DFT results

| crystal | symmetry | system | method | remark | result | lab value |
|---|---|---|---|---|---|---|
| hexagonal YAlO3 | P63/mmc | -2.4% uniaxial strain along [1-100], other dimensions held | PBEsol | - | mean electron effective mass 0.41 electron masses | - |
| LaZnPO | P4/nmm, tetragonal | - | PW91 | - | volume 18 Å³ per atom | - |
| TaNiSi2 | Pmn21, orthorhombic | - | PBEsol | doubtful: it includes the strain energy of another functional's geometry | formation energy -0.4 eV per atom | - |
| alpha-quartz SiO2 | - | - | revPBE | - | energy relative to the P213 structure 13.73 meV/atom | - |
| RuCo2NiSi8 | R3m, rhombohedral | -4.5% [11-20] uniaxial strain | PBEsol | - | volume 13 Å³ per atom | - |
| ordered Si0.5Ge0.5 | Imm2, orthorhombic | +1% isotropic strain within the (010) plane | HSE06 | - | calculated smallest direct gap 1.052 eV | - |
| ZrAg | R-3m, rhombohedral | - | rVV10 | - | density of states within about 0.2 eV of the Fermi level 1.146 states/eV per atom; mean Fermi velocity 3.788 10⁵ m/s; energy relative to the P4/nmm structure 220.4 meV/atom | - |
| AgBr | F-43m, cubic | - | MS2 | - | volume 30 Å³ per atom | AgBr (Fm-3m): volume 24.07 Å³/atom (diffraction) |
| ordered WS1.5Se0.5 | Cm, monoclinic | - | GFN1-xTB (tight binding) | - | volume 17 Å³ per atom | - |
| YMn2O4 | C2/c, monoclinic | -1% isotropic strain within the (001) plane | PBE | not the ground state | net magnetic moment 1.3 μB per atom | - |
| Co3NiSi8 | C2/m, monoclinic | +3% isotropic strain within the (100) plane | RPBE | - | density of states within about 0.4 eV of the Fermi level 0.289 states/eV per atom | - |
| Mg4CI4 | I4/mmm | - | SevenNet-l3i5 (machine-learned potential) | doubtful: it relaxed to a cell whose proportions differ from the given one's by over 8% | lowest optical phonon at the zone centre (negative if imaginary) -69.56 cm⁻¹ | - |
| Pb2ZrSnO6 | Amm2, orthorhombic | +2% isotropic strain within the (001) plane | PBE | - | calculated smallest direct gap 2.283 eV | - |
| ZnSnCSe | I212121 | +0.75% uniaxial strain along [010] | PBE+D3 | - | volume 20 Å³ per atom | - |
| Sb2Te2Se | - | sheet, +1% biaxial strain in its plane | PBEsol | - | calculated smallest direct gap 0.863 eV | - |
| Zn3N2O8 | P21/c | - | PBEsol | - | volume 10 Å³ per atom | - |